MgCdCo2Ni2In2 [P-4m2], P = 8 GPa by SevenNet-l3i5 (machine-learned potential) -> volume 14.2 Å³ per atom
SiSe2 (silicon diselenide) [C2/m] by PBEsol -> volume 20.4 Å³ per atom [experiment: SiSe2 (Ibam): volume = 28.25 Å³/atom (diffraction)]
FePt3Cd2 [P4/mmm] by r2SCAN -> volume 16.1 Å³ per atom
FeRh2Al3 [P4/mmm] by r2SCAN -> volume 12.6 Å³ per atom
ScAuAl [P-62c], -1.6% equibiaxial strain in (10-10) by SG4 -> volume 17.8 Å³ per atom
PtCo3 [Imm2] by LDA -> volume 11.4 Å³ per atom
Fe5MnPd4 [Cmmm] by MACE-MPA-0 (machine-learned potential) -> volume 13.7 Å³ per atom
Ge2CdO2I2 [C2/m] by r²SCAN+rVV10 -> volume 23.1 Å³ per atom
CaYSe2 [R-3m] by AM05 -> volume 24.1 Å³ per atom
CaIrPd [Imma] by BLYP -> volume 19.5 Å³ per atom
CaAuAs [P6_3mc] by PBEsol -> volume 21.7 Å³ per atom
CaWO4 (calcium tungstate) [P2/c] by PBEsol -> volume 12.8 Å³ per atom [experiment: CaWO4 (I41/a): volume = 13.02 Å³/atom (298 K, diffraction)]
PuIr3B2 [P6/mmm], +2.4% equibiaxial strain in (0001) by HSE06 -> volume 13.8 Å³ per atom
L12 Fe3Ge, +3% equibiaxial strain in (001) by PBEsol -> volume 11.6 Å³ per atom [experiment: unstrained Fe3Ge (P63/mmc): volume = 12.21 Å³/atom (diffraction)]
Zr3TiSe8 [Cmmm] by BEEF-vdW -> volume 26.4 Å³ per atom
AlB2-type hafnium diboride, uniaxial [0001] strain of +1% by r2SCAN -> volume 9.9 Å³ per atom [experiment: unstrained HfB2 (P6/mmm): volume = 9.90 Å³/atom (diffraction)]
rock-salt CsCl [Fm-3m] by PBEsol -> volume 41.0 Å³ per atom [experiment: volume = 43.24 Å³/atom (diffraction)]
IrSnTe4 [P2/m] by HSE06+D3(BJ) -> volume 25.4 Å³ per atom
Li4Zn3 [R-3m], initial space group C2/m by PET-OMAD-S (machine-learned potential) -> volume 14.3 Å³ per atom
HfPd7 [Fm-3m], P = 1.5 GPa by PBEsol -> volume 14.9 Å³ per atom
NaCl-type gallium telluride by HSE06 -> volume 25.1 Å³ per atom [experiment: GaTe (C2/m): volume = 29.94 Å³/atom (diffraction)]
CsIBr [C2/m], 50% unlike-species pairs, C2/m ordering by PBEsol -> volume 49.1 Å³ per atom
C7H5P [Pc], uniaxial [010] strain of +0.5% by rVV10 -> volume 11.8 Å³ per atom
C2N2Te [Cmce] by r²SCAN+D3(BJ) -> volume 21.5 Å³ per atom
TaAlGe [I4mm] by MS-B86bl -> volume 16.2 Å³ per atom
InGa6P7 [I-4m2], -1% equibiaxial strain in (110) by PET-OMat-S (machine-learned potential) -> volume 21.4 Å³ per atom
S [P3221], +0.5% uniaxial strain along [0001] by HSE06+D3 -> volume 26.9 Å³ per atom [experiment: unstrained S (Fddd): volume = 25.78 Å³/atom (diffraction)]
VNiGa [P63/mmc] by PBEsol -> volume 12.3 Å³ per atom
Be4CdSe2Te3 [R3m] by PET-OMat-S (machine-learned potential) -> volume 22.9 Å³ per atom
Ti3Ni4Ge2Si2 [Immm], +1% biaxial strain in the (001) plane by r2SCAN -> volume 13.4 Å³ per atom
Ba3Sn2O7 [Cmmm] by rigid-ion Morse (force field) -> volume 15.0 Å³ per atom
YO2 [P4_2/mnm] by MACE-MPA-0 (machine-learned potential) -> volume 16.5 Å³ per atom [experiment: YO2 (P21/c): volume = 17.16 Å³/atom (diffraction)]